Calculated properties

Y2Ag2MgGa2 (space group No. 2), P-1 configuration
functional: r2SCAN+D3(BJ)-ATM
remark: doubtful: it includes the strain energy of another functional's geometry
formation enthalpy: -0.4 eV/atom

Sr3Ta2ZrO9 (space group No. 164)
functional: MACE-MPA-0 (machine-learned potential)
formation enthalpy: -3.1 eV/atom

In3B3N4As2 (space group No. 38)
functional: r2SCAN+D3(BJ)
formation enthalpy: 0.0 eV/atom

CaYB2S6 (space group No. 148)
functional: r2SCAN
formation enthalpy: -1.2 eV/atom

NbO2 (space group No. 88)
functional: MACE-MPA-0 (machine-learned potential)
formation enthalpy: -2.6 eV/atom
measured: NbO2 (deformed rutile, I41/a): formation enthalpy -190.4 kcal/mol (298.15 K, third-law analysis of data at 1673-1823 K, H2 reduction equilibrium)

LuCuMgAs2 (space group No. 156)
functional: r2SCAN
formation enthalpy: -0.9 eV/atom

Y4Ir7Si6 (space group No. 229)
functional: HSE06
formation enthalpy: -1.2 eV/atom

CSe2 (space group Pnma)
functional: HSE06+D3(BJ)
remark: doubtful: it includes the strain energy of another functional's geometry
formation enthalpy: 0.8 eV/atom

Nb5TaC3N3 (space group No. 156)
functional: PBEsol
formation enthalpy: -0.8 eV/atom

CoCu2Sn4 (space group No. 12)
functional: PBEsol
formation enthalpy: -0.1 eV/atom

Pt6In2SnSb (space group No. 187)
functional: PBEsol
formation enthalpy: -0.3 eV/atom

SnGeSe2 (space group No. 166)
functional: PET-OMAD-S (machine-learned potential)
formation enthalpy: -0.3 eV/atom

TiPtO4 (space group No. 12)
functional: HSE06+D3(BJ)
remark: doubtful: it includes the strain energy of another functional's geometry
formation enthalpy: -1.6 eV/atom

Ag2SnSTe2 (space group P3m1)
functional: HSE06
formation enthalpy: -0.1 eV/atom

SrAgTeI (space group No. 129)
functional: HSE06
formation enthalpy: -1.1 eV/atom

TiFe4In (space group No. 216)
functional: MS-B86bl
remark: doubtful
formation enthalpy: -0.2 eV/atom

Cd2SeTe (space group No. 156)
functional: PBEsol
formation enthalpy: -0.4 eV/atom

ScHf2N3 (space group No. 164)
functional: RPA@r2SCAN
formation enthalpy: -1.9 eV/atom

Na2HgSnSSe3 (space group Cm)
functional: r2SCAN
formation enthalpy: -0.7 eV/atom

In2Se3S2 (space group No. 8)
functional: HSE06
formation enthalpy: -0.4 eV/atom

Cd5Mg2Se7 (space group No. 160)
functional: PBEsol
formation enthalpy: -0.7 eV/atom

fluorite-type PtAl2 (space group Fm-3m)
functional: MACE-MPA-0 (machine-learned potential)
formation enthalpy: -0.9 eV/atom
measured: formation enthalpy -0.8706 eV/atom (quoted from the de Boer and Pretorius compilations)

Sr2ScInTe4 (space group No. 10)
functional: PET-OMat-S (machine-learned potential)
formation enthalpy: -1.2 eV/atom

Cu6Ge (space group No. 166)
functional: PET-MAD-S 1.6 (machine-learned potential)
formation enthalpy: 0.0 eV/atom

Nb3TaTi4 (space group No. 123)
functional: LDA
remark: doubtful: it includes the strain energy of another functional's geometry
formation enthalpy: 0.1 eV/atom

ScInSe3 (space group P2/m)
functional: r2SCAN
formation enthalpy: -1.0 eV/atom

Sc4CSb2 (space group No. 139)
functional: OFR2
formation enthalpy: -1.0 eV/atom

Pt4Au3Sn (space group No. 139)
functional: r2SCAN
formation enthalpy: -0.1 eV/atom

Zr3Si5C6Ge2 (space group P3m1)
functional: r2SCAN+rVV10
formation enthalpy: 0.0 eV/atom

Rb3NiH6 (space group No. 225)
functional: PET-OMat-S (machine-learned potential)
formation enthalpy: -0.1 eV/atom

MoPt3Se8 (space group No. 12)
functional: SevenNet-0 (machine-learned potential)
remark: doubtful: it includes the strain energy of another functional's geometry
formation enthalpy: -0.4 eV/atom

C6H9BrN2Se2 (space group No. 15)
functional: r2SCAN+D3(BJ)
remark: doubtful: the cell isn't fully relaxed
formation enthalpy: 0.0 eV/atom